Simulation summary

Compound; Symmetry; Theory; Volume per atom [Å³/atom]; measured
rock-salt InSb; Fm-3m; DFT-r2SCAN; 28; InSb (F-43m): volume 33.85 Å³/atom (diffraction)